## NbWCN (010) surface in Cm, 5.8 Å film
CHGNet 0.3.0 (machine-learned potential) results
surface energy γ: 1.70 J m⁻²

## kalsilite (KAlSiO₄) in P6₃, N on the O site (2-fold site), 12.5% N
r²SCAN results
unit cell dimension a: 5.157 Å
c lattice constant: 8.960 Å
doped-site bond distance d_avg, averaged over the 2 nearest neighbours: 1.762 Å
per-atom volume change ΔV/V_0: 2.256 %

## MnFe₅ (100) surface in P2/m, 9.6 Å film
LDA results
remark: doubtful
net spin moment: 1.70 μ_B/atom

## In₄GaAs₂Sb₃ in Cm
SevenNet-0+D3(BJ) (machine-learned potential) results
bulk modulus B_0: 45 GPa

## MoSSe in P3m1, neutral Mo vacancy (site 1 of 4), 36-atom cell, from the pure elements
MACE-MPA-0+D3(BJ) (machine-learned potential) results
E_form: 4.33 eV

## In₂AlNSb₂ (112̄0) surface in P3m1, 8.3 Å film
optB88-vdW results
electron affinity (EA): 4.51 eV

## alpha-quartz silicon dioxide (0001) surface, 9.1 Å film
PBEsol+D3(BJ) results
theoretical direct band gap: 3.909 eV
expt.: bulk SiO2 (P42/mnm): optical gap 8.75 eV (single crystal, 290 K, optical absorption threshold)

## YNbO4 in P2/c
PBE0@PBE results
theoretical band gap E_g: 6.09 eV
expt.: YNbO4 (C2/c): band gap 4.1 eV (powder, absorption edge and luminescence excitation)

## Ta₂Ga₃ (100) surface in P4/m, 9.5 Å film
r²SCAN results
DOS near E_F (about ±0.2 eV): 0.433 states/eV per atom

## δ′-dititanium nitride (001) surface, 8.8 Å film
rev-vdW-DF2 results
workfunction: 3.72 eV

## W₄S₃Te₅ in P3m1, neutral Te vacancy (site 3 of 5), 48-atom cell, from the pure elements
MACE-MPA-0 (machine-learned potential) results
remark: doubtful: it includes the strain energy of another functional's geometry
E_form: 1.61 eV

## Al₃FeCo₂Ni₂ in I4mm
PBEsol results
DOS near E_F (about ±0.4 eV): 0.625 states/eV per atom
spin polarisation of the electronic states near the Fermi level: -25.11 %
largest local magnetic moment (spin contribution): 2.762 μB
ΔH_mix relative to Fe₂CoNi (P4/mmm) and Al₂CoNi (P4/mmm): -6.928 meV per atom

## Al₂AsSb (112̄0) surface in P3m1, 8.4 Å film
PBE0@PBE results
theoretical band gap E_g: 2.51 eV

## BaCa₅ in C2/m
PBE+D4 results
DOS near E_F (about ±0.2 eV): 1.205 states/eV per atom

## SiGe in C2/c
r²SCAN+rVV10 results
remark: doubtful: it includes the strain energy of another functional's geometry
enthalpy of formation: 0.17 eV atom⁻¹

## rock-salt barium selenide (110) surface, 9.3 Å film
SCAN results
electron affinity (EA): 1.78 eV
expt.: BaSe (cubic, Fm-3m): electron affinity 0.95 eV (298 K)

## orthorhombic tungsten telluride, 2D slab, 2 layers
LDA results
theoretical band gap E_g: 0.00 eV
expt.: WTe2 (1T' monolayer, Pmn21): band gap 0.06 eV (monolayer, film, doped, ARPES)

## Hf3TiCN3 in P4mm, (110) surface, 4.5 Å film
r²SCAN+rVV10 results
remark: doubtful
DOS near E_F (about ±0.2 eV): 0.419 states/eV per atom

## AsI3 in R-3
PBE+D3(BJ) results
atomic volume: 36.2 Å^3/atom
expt.: volume 40.19 Å³/atom (diffraction)

## ScTi₃N₄ in Cmmm
GFN1-xTB (tight binding) results
bulk modulus B_0: 175 GPa

## Nb₃V₃As₂ in R32
PBEsol results
density: 8.227 g/cm3
mean nearest-neighbour distance: 2.508 Å
unit cell dimension a: 6.929 Å
c lattice constant: 8.467 Å
mean interatomic distance between vanadium and its 14 nearest neighbouring atoms: 2.841 Å
mean interatomic distance between niobium and its 14 nearest neighbouring atoms: 2.849 Å

## B2 ZrRu in Pm3̄m
PBE results
DOS near E_F (about ±0.2 eV): 0.312 states/eV per atom
average electron speed at the Fermi level: 7.092 10⁵ m/s

## NbV₃O₈ in Cmmm
HSEsol results
largest local magnetic moment (spin contribution): 1.135 μB

## CoPtGe₂ (100) surface in Pmn2₁, 7.2 Å film
PBE results
DOS near E_F (about ±0.2 eV): 0.757 states/eV per atom